Calculated properties

BaGe4O9 (P321), temperature: 300 by r²SCAN -> 4-phonon to total scattering rate ratio for heat-carrying modes (phonon BTE, r2SCAN, 300 K) 7.3 %, phonon mean-free-path at a normalised accumulated thermal conductivity of 0.5 at 300 K (Peierls–Boltzmann equation, r²SCAN) 30.1 nm
LaYTe4S2 (Amm2, #38) by r2SCAN+rVV10 -> bulk modulus B 50 GPa
RbK2InAs2 (Cmce, #64) by r2SCAN+rVV10 -> phononic thermal conductivity κph parallel to the crystallographic a axis at 300 K from the BTE at the r2SCAN level 1.00 W m-1 K-1, κph(300 K) parallel to b from the Peierls–Boltzmann equation at the r²SCAN level 0.66 W m-1 K-1, lattice contribution to the c-axis thermal conductivity at 300 K from Boltzmann transport theory at the r2SCAN level 0.92 W m-1 K-1, phonon mean-free-path at a normalised accumulated thermal conductivity of 0.5 at 300 K (Peierls–Boltzmann equation, r²SCAN) 20.4 nm, κL (avg., isotopically pure, 300 K, r2SCAN-BTE) 0.86 W m-1 K-1, 4-phonon to total scattering rate ratio for heat-carrying modes (phonon BTE, r2SCAN, 300 K) 10.0 %
LiBa2GaP2S (I-4m2, #119) by r2SCAN with the gap of HSE06, with independent particles -> k (film, λ = 248 nm) 1.77, optical constant n of the film at a wavelength of 248 nm 2.91
BaAl3 (P6_3/mmc, #194) by r2SCAN, for the best-conducting or the mean polarisation -> lowest plasmon energy (best-conducting or mean polarization) 10.83 eV
Sn2GeSi (I-42d) by HSE06+D3 -> calculated electronic band gap 0.86 eV
Ga7AlSb4As4 (P-42m, #111), start: r²SCAN, carriers: holes by G0W0@r2SCAN, with spin-orbit coupling where it matters, at 300 K -> G0W0 hole density-of-states effective mass 0.22 mₑ
B2O3 (Imm2, #44) by DD-RSH-CAM -> calculated electronic band gap 10.94 eV; vs measured: B2O3 (phase not stated): band gap 9.0 eV
NaTmF4 (P3) by HSE06 (remark: 4f levels left out) -> calculated electronic band gap 9.92 eV
Ti5Sn3O16 (P-4m2, #115) by r2SCAN+U -> formation enthalpy -2.75 eV/atom
Sc2(CN2)3 (R-3c, #167) by r²SCAN -> atomic volume 13.5 Å^3/atom
Na2SeO3 (P21/c) by HSE06 -> calculated smallest direct gap 5.75 eV, calculated SOC-corrected band gap 5.68 eV
ZnGe2Se (R3m) by r2SCAN+rVV10 -> shear modulus of elasticity 41 GPa, modulus of elasticity in tension 103 GPa
Y3TaO7(011) slab (C222_1, #20) by r²SCAN -> E_surf 0.94 J/m2
Ca5Mg12Al12 (I-43m, #217) by r²SCAN -> atomic volume 21.3 Å^3/atom
CaLaVMoO6 (P2_1, #4) by r²SCAN -> total magnetic moment per atom 0.00 μB per atom
ordered Mg0.5Zn0.5O (Pmc2_1, #26), temperature: 300 by r²SCAN -> LTC in the direction of easiest heat flow at 300 K from the phonon Boltzmann equation at the r2SCAN level 38.80 W m-1 K-1, κL (avg., isotopically pure, 300 K, r2SCAN-BTE) 35.63 W m-1 K-1, 4-phonon to total scattering rate ratio for heat-carrying modes (phonon BTE, r2SCAN, 300 K) 5.9 %, phonon mean-free-path at a normalised accumulated thermal conductivity of 0.5 at 300 K (Peierls–Boltzmann equation, r²SCAN) 113.3 nm, phononic thermal conductivity κph parallel to the crystallographic a axis at 300 K from the BTE at the r2SCAN level 38.80 W m-1 K-1, κph(300 K) parallel to b from the Peierls–Boltzmann equation at the r²SCAN level 28.25 W m-1 K-1
PbBi4Se (P3m1, #156) by r2SCAN+rVV10 -> bulk modulus B 33 GPa
CoIrSi4 (I41/amd) by PBEsol -> formation enthalpy -0.56 eV/atom
W2RhPt3 (Pmn2_1, #31) by r²SCAN -> atomic volume 15.0 Å^3/atom
HgWMoSe4 (P2_1/m, #11) by r2SCAN+rVV10 -> atomic volume 21.8 Å^3/atom
NiPS3 (C2/m) by HSE06 -> calculated electronic band gap 2.94 eV; vs measured: optical gap 1.8 eV (roughly, the onset of absorption above weak d–d peaks, between 10 and 400 K, by spectroscopic ellipsometry, on a single crystal)
delafossite CuInO2 (R-3m), carriers: electrons by PBEsol, with HSE06's band energies -> best-axis electron mobility from a full-matrix-element calculation 200 cm²/Vs, μe ⊥ c (tetragonal, trigonal or hexagonal) 200 cm²/Vs, electron mobility along the c axis 190 cm²/Vs, product of the electron mobility and the 3/2 power of the relative DOS effective mass 61 cm²/Vs, electron momentum scattering time 52 fs, absolute value of the Seebeck coefficient S at n = 10¹⁸ cm⁻³ (n-type, same model) 340 uV/K
CuAgAsP3 (P2_1, #4), temperature: 600, bands: hse06, carriers: holes, doping: 19 by strained cells' stresses (r2SCAN+rVV10) -> longitudinal elastic constant supplied to AMSET 129 GPa